First-principles data

With hybrid DFT (HSE06), we obtain for neutral antisite molybdenum on the vanadium sublattice in Ta2V3Mo (R-3m) (simulation box of 24 atoms) a density of states within about 0.4 eV of the Fermi level of 0.321 states/eV per atom. With DFT (PBEsol), we obtain for Sn4C2AsSe (Amm2) a volume of 18 Å³/atom. With HISS, we obtain for HfNbCS(11-20) (P-6m2) (film 5.0 angstroms in thickness) (remark: doubtful: it includes the strain energy of another functional's geometry) a surface energy of 2.3 J/m2. Calculations on Cs2CaCd2S4(010) (C2/m) (film 8.4 angstroms in thickness) with hybrid DFT (HSE06) yield a mean distance to the nearest neighbour of 2.690 Å, a distance between the film's outermost nuclei of 6.628 Å and a shortest distance between two atoms of 2.345 Å. Calculations on the (110) surface of Nb5Mo4Ru (P4/mmm) (9.0 Å film) with DFT (PBEsol) yield a surface energy of 2.8 J/m2. Experiment gives undoped InSe (P63/mmc) a band gap of 1.34 eV (12 K, photoluminescence). Calculations on selenium-site boron in β-InSe (on 1 of 16 sublattice sites) with hybrid DFT (HSE06) yield a calculated widest gap near the Fermi level of 0.665 eV, a calculated gap between filled and empty levels of 0.000 eV, a net spin moment of the cell of 1 μB and a largest spin moment on one atom of 0.241 μB. Calculations on a neutral vacancy on the silicon sublattice in Ta2TiC2Si (I4mm) (30-atom simulation cell, with respect to the elemental phases) with DFT (r2SCAN) yield a formation energy of 1.4 eV. With DFT (r2SCAN), we obtain for Zr2SeS (Imma) a mean distance from Se to its 6 nearest neighbours of 2.792 Å.